{"compound": "cubic AuBa₂P", "space_group": "Fm3̄m, cubic", "method": "r2SCAN+rVV10", "electron band mass [m₀]": 0.18}
{"compound": "HoIr3B2", "space_group": "P6/mmm", "method": "r2SCAN", "reflectance dip wavelength [nm]": 690, "minimum reflectance of the dip [%]": 51}
{"compound": "rhombohedral CdLi₃Na₃Cl₈", "space_group": "R3̄m, rhombohedral", "method": "r2SCAN", "electron DOS effective mass [m₀]": 0.52, "effective density of states in the conduction band at room temperature [per cm³]": 9.4e+18, "energy offset of the second conduction band from the first [eV]": 1.83, "effective hole mass [m₀]": 3.1, "mh* (DOS) [m₀]": 11, "effective density of states for holes at room temperature [per cm³]": 9.2e+20}
{"compound": "orthorhombic AlCu₆Ge", "space_group": "Pmm2, orthorhombic", "method": "r2SCAN", "Drude plasma frequency [eV]": 7.20, "rms band velocity at the Fermi level [×10⁵ m/s]": 9.29, "product of resistivity and mean free path [×10⁻¹⁶ Ω m²]": 9.22, "ωp,min [eV]": 6.49, "largest principal plasma frequency [eV]": 8.20, "resistivity–mean free path product along the best axis [×10⁻¹⁶ Ω m²]": 7.60}
{"compound": "monoclinic V₃O₄F₂", "space_group": "Pc, monoclinic", "method": "r2SCAN+U", "volume per atom [Å^3/atom]": 10.6}
{"compound": "monoclinic AgCuCa₂", "space_group": "P2₁/m, monoclinic", "method": "r2SCAN", "elastic constant C44 [GPa]": 21.7, "elastic constant C55 [GPa]": 17.2, "elastic constant C66 [GPa]": 23.4, "elastic constant C15 [GPa]": 3.2, "elastic constant C25 [GPa]": 0.1, "elastic constant C35 [GPa]": -5.0}
{"compound": "Y3Pt2ZnIn3", "space_group": "P-62m", "method": "r2SCAN", "Im ε_inter at ħω = 3 eV": 14, "Im ε_inter at ħω = 5 eV": 6.7}
{"compound": "hexagonal PbCuDy", "space_group": "P6₃mc, hexagonal", "method": "r2SCAN", "formation enthalpy [eV atom⁻¹]": -0.52}
{"compound": "rhombohedral Mo₁₅Se₁₉", "space_group": "R3̄c, rhombohedral", "method": "r2SCAN", "reflectance at 450 nm [%]": 38, "reflectance at 550 nm [%]": 39, "reflectance at 633 nm [%]": 36, "reflectance at 650 nm [%]": 36}
{"compound": "monoclinic RhFe₃Sb₈", "space_group": "P2/m, monoclinic", "system": "Sb-121 Moessbauer spectrometry", "method": "r2SCAN", "average isomer shift relative to InSb [mm/s]": -0.45}
{"compound": "rhombohedral PaK₆O₆", "space_group": "R3̄, rhombohedral", "method": "HSE06", "maximum absolute local magnetic moment on O (atomic-sphere integration) [Bohr magnetons]": 0.15}
{"compound": "Au2Zn5", "space_group": "C2/c", "method": "r2SCAN", "PDOS(EF) of gold 5d orbitals per eV per atom of Au": 0.061, "PDOS(EF) of zinc 3d orbitals per eV per atom of Zn": 0.006}
{"compound": "monoclinic PuAg₂Tl₂Te₄", "space_group": "C2/m, monoclinic", "method": "r2SCAN+rVV10", "closest Ag–Te contact distance [Å]": 2.79, "closest Pu–Te contact distance [Å]": 3.08, "closest Tl–Te contact distance [Å]": 3.42}
{"compound": "C36 Fe₂Hf", "space_group": "P6₃/mmc, hexagonal", "method": "r2SCAN", "magnetisation μ0M [T]": 0.99, "P(EF) [%]": 3, "experiment": "Fe2Hf (Fd-3m): saturation moment per atom = 1.12 μB (4.2 K, saturation magnetization)"}
{"compound": "V2Ru3Ge", "space_group": "Cmmm", "method": "r2SCAN", "elastic constant C44 [GPa]": 129, "elastic constant C55 [GPa]": 135, "elastic constant C66 [GPa]": 112}
{"compound": "orthorhombic AlHf₄N₂", "space_group": "Cmcm, orthorhombic", "method": "r2SCAN", "reflectance at 450 nm [%]": 46, "reflectance at 550 nm [%]": 47, "reflectance at 633 nm [%]": 52, "reflectance at 650 nm [%]": 52}
{"compound": "monoclinic Sn₂PaLi₃Se₆", "space_group": "C2/m, monoclinic", "method": "r2SCAN", "hole mass 7° off the a-axis [m₀]": 0.25, "hole effective mass along the b axis [m₀]": 0.70, "hole effective mass at 7° from the normal to the ab plane [m₀]": 1.9}
{"compound": "monoclinic Mg₃Rb₂F₈", "space_group": "C2/m, monoclinic", "method": "r2SCAN + SOC", "r²SCAN bandgap including SOC [eV]": 7.02}
{"compound": "orthorhombic SrGe₂", "method": "r2SCAN", "energy above the convex hull [meV per atom]": 16, "cohesive energy [eV atom⁻¹]": 3.74, "mass density [g/cm³]": 4.76}
{"compound": "rhombohedral MnAg₃Na₃Cl₈", "space_group": "R3̄m, rhombohedral", "method": "r2SCAN+U", "largest spin magnetic moment in an atom-centered sphere [Bohr magnetons]": 4.52}
{"compound": "hexagonal Cu₃Ti₂Si", "space_group": "P6₃/mmc, hexagonal", "method": "r2SCAN", "remark": "metallic, and in good metals electrons carry most of the heat", "B/G ratio": 1.69, "P-wave velocity VP [km/s]": 6.62, "transverse elastic wave velocity vt [km/s]": 3.81, "Debye-averaged speed of sound [km/s]": 4.23, "Debye temperature θD [K]": 532, "minimum lattice contribution to the thermal conductivity [W/(m·K)]": 1.4}
{"compound": "tetragonal ZnRuNiNb", "space_group": "I4̄m2, tetragonal", "method": "r2SCAN", "PDOS(EF) of niobium 4d orbitals per eV per atom of Nb": 0.52, "PDOS(EF) of nickel 3d orbitals per eV per atom of Ni": 0.32, "PDOS(EF) of ruthenium 4d orbitals per eV per atom of Ru": 0.33, "PDOS(EF) of zinc 3d orbitals per eV per atom of Zn": 0.012}
{"compound": "hexagonal In₂PdSc₆", "space_group": "P6̄2m, hexagonal", "method": "r2SCAN", "D(EF) [per eV per atom]": 0.67}
{"compound": "Mg30AlVO32", "space_group": "P4/mmm", "method": "r2SCAN+U shifted to the HSE06 gap", "calculated absorption threshold measured from the band-gap energy [eV]": 0.14, "threshold energy for direct absorption of 10 per micrometer [eV]": 0.94, "direct contribution to the absorption coefficient at 589 nm [per μm]": 1.5, "ideal solar cell efficiency for a 0.5 μm thick absorber with direct absorption only [%]": 19.1}
{"compound": "monoclinic In₂ErPmTe₄", "space_group": "P2/m, monoclinic", "method": "r2SCAN+rVV10", "closest Er–Te contact distance [Å]": 3.07, "closest Pm–Te contact distance [Å]": 3.14, "closest In–Te contact distance [Å]": 3.34}
{"compound": "CdIn2TiO6", "space_group": "R3", "method": "r2SCAN shifted to the HSE06 gap", "n∞": 2.12, "high-frequency dielectric constant": 4.51, "refractive index at 589 nm": 2.19, "static electronic birefringence": 0.079, "optical birefringence at 589 nm": 0.090, "Abbe number": 22}
{"compound": "orthorhombic Ru₅Sc₆Sb", "space_group": "Immm, orthorhombic", "method": "r2SCAN", "average Sc Bader charge [e]": 1.49, "average Ru Bader charge [e]": -1.55, "average Sb Bader charge [e]": -1.19}
{"compound": "monoclinic C₁₄H₁₈MgO", "space_group": "C2/c, monoclinic", "method": "r2SCAN+rVV10", "volume per atom [Å^3/atom]": 8.4, "experiment": "volume = 9.29 Å³/atom (193 K, diffraction)"}
{"compound": "tetragonal CuTiGeAs", "space_group": "P4/nmm, tetragonal", "method": "r2SCAN", "volume per atom [Å^3/atom]": 15.2}
{"compound": "Cr5MnRh6", "space_group": "Cmmm", "method": "r2SCAN", "PDOS(EF) of chromium 3d orbitals per eV per atom of Cr": 0.89, "PDOS(EF) of manganese 3d orbitals per eV per atom of Mn": 0.47, "PDOS(EF) of rhodium 4d orbitals per eV per atom of Rh": 0.70}
{"compound": "Cs3Ba(AsO4)2", "space_group": "C2/m", "method": "r2SCAN", "net magnetization [μB per atom]": 0.07}
{"compound": "monoclinic In₃Rh₂Y₂", "space_group": "C2/m, monoclinic", "method": "r2SCAN", "closest Rh–In contact distance [Å]": 2.72, "closest Y–Rh contact distance [Å]": 2.96}